DFT results

With DFT-PBE, we obtain for TiHfCN (space group P4/mmm) a calculated VBM–CBM gap of 0.00 eV.
With DFT-PBEsol, we obtain for Ba2ZrSnO6 (space group Fm-3m) a calculated VBM–CBM gap of 3.61 eV. Experimentally, BaZr0.5Sn0.5O3 (alloy, Pm-3m) has a band gap of 4.2 eV (UV-vis diffuse reflectance at room temperature).
Calculations on Al2B3N5 (space group C2) with GLLB-SC yield a calculated VBM–CBM gap of 5.63 eV.
Calculations on ordered PtTe0.5Se1.5 (space group P2/m) (+1% equibiaxial strain in (001)) with DFT (LDA) yield a calculated VBM–CBM gap of 0.00 eV.
Calculations on CuPt-ordered Ga2PAs (space group R3m) with HSEsol yield a calculated VBM–CBM gap of 1.85 eV. Measurements on Ga2PAs (alloy, F-43m) find a band gap of 2.0 eV (300 K).
Calculations on LuInGa2O6 (space group R3) (cell parameters taken from ScInGa2O6) with HSE03 yield a calculated VBM–CBM gap of 3.89 eV.
With DFT-PBE, we obtain for Sn2Ge3Te5 (space group Cm) (+0.8% biaxial strain in the (001) plane) a calculated VBM–CBM gap of 0.34 eV.
With r²SCAN+rVV10, we obtain for ordered SnS1.5Se0.5 (space group Cm) (+2.4% equibiaxial strain in (100)) a calculated VBM–CBM gap of 0.84 eV.
Calculations on ordered CuGa0.5Al0.5O2 (space group P-3m1) (-1.2% equibiaxial strain in (0001)) with DFT-PBEsol yield a calculated VBM–CBM gap of 1.39 eV. Experiment gives unstrained CuGa0.5Al0.5O2 (alloy, R-3m) a band gap of 2.84 eV (optical absorption).
With HSE06@PBE, we obtain for MgPbS2 (space group P-4m2) a calculated VBM–CBM gap of 1.51 eV.
Calculations on ordered NiAs0.5Sb0.5 (space group P-6m2) (uniaxial [11-20] strain of -1.5%) with DFT-PBE yield a calculated VBM–CBM gap of 0.00 eV.
Calculations on La2FeAlO6 (space group P4/mmm) (at 6 GPa) with WC yield a calculated VBM–CBM gap of 0.00 eV.
With HSE06@PBE, we obtain for lutetium(III) fluoride (LuF3) (space group P-3m1) (-3.6% uniaxial deformation along [0001], cell otherwise fixed) a calculated VBM–CBM gap of 9.89 eV.
Calculations on ordered In0.25Ga0.75N (space group Pm) with HSE06@PBE yield a calculated VBM–CBM gap of 2.13 eV. In experiments on In0.25Ga0.75N (alloy, P63mc), the band gap is 2.55 eV (film, 105 nm, 295 K, optical transmission).
With DFT-r2SCAN, we obtain for Rb2HgF4 (space group I4/mmm) (at 2 GPa) (remark: doubtful) a calculated VBM–CBM gap of 2.24 eV.
With GW (G0W0 from PBE), we obtain for cubic boron monophosphide a calculated VBM–CBM gap of 1.92 eV. When it is measured, the band gap is 2.0 eV (300 K).
With HSEsol, we obtain for a 2D sheet of dibismuth tritelluride (Bi2Te3) a calculated VBM–CBM gap of 1.34 eV.
Calculations on orthorhombic germanium(II) telluride (+1% equibiaxial strain in (001)) with DFT (LDA) yield a calculated VBM–CBM gap of 0.56 eV. Measurements on unstrained GeTe (distorted rock salt, R3m) find a band gap of 0.6 eV.
With DFT-PBEsol, we obtain for Ru3Co2Ga5 (space group R-3m) (+3% equibiaxial strain in (0001)) a calculated VBM–CBM gap of 0.00 eV.
Calculations on Sc4AlGaN6 (space group C2/m) with DFT-PBEsol yield a calculated VBM–CBM gap of 0.63 eV.
With RPBE, we obtain for ZrMoO4F2 (space group Pmmm) a calculated VBM–CBM gap of 0.00 eV.
Calculations on Ta2Nb3C2N3 (space group Amm2) (+3.6% equibiaxial strain in (001)) with rev-vdW-DF2 yield a calculated VBM–CBM gap of 0.00 eV.
Calculations on Sr2SnTiO6 (space group P4/mmm) with DFT-HSE06 yield a calculated VBM–CBM gap of 3.40 eV.
With HSE03, we obtain for a sheet of CdPbO2 (-2% biaxial strain in its plane) a calculated VBM–CBM gap of 2.16 eV.